DFT results

TiWO5 [Amm2], -3% biaxial strain in the (100) plane
functional: PBE
cell volume per atom: 12.6 Å3/atom

Y5Pb3 [P63/mcm], +3% biaxial strain in the (10-10) plane
functional: r2SCAN
cell volume per atom: 30.7 Å3/atom

tetragonal ZrAl2BaO6 [P4/mmm]
functional: PBE
cell volume per atom: 10.8 Å3/atom

AgCl [P63mc]
functional: PBEsol
cell volume per atom: 25.5 Å3/atom
experiment: AgCl (Fm-3m): volume 21.33 Å³/atom (diffraction)

Co3Ni4Cu [P3m1], -1% biaxial strain in the (10-10) plane
functional: EAM (force field)
cell volume per atom: 11.0 Å3/atom

SiSn [P63mc]
functional: LDA
cell volume per atom: 25.9 Å3/atom

MgGePBi [R3m]
functional: PBE
cell volume per atom: 26.3 Å3/atom

orthorhombic ordered W0.5Mo1.5N [Imm2]
functional: PBE
cell volume per atom: 12.3 Å3/atom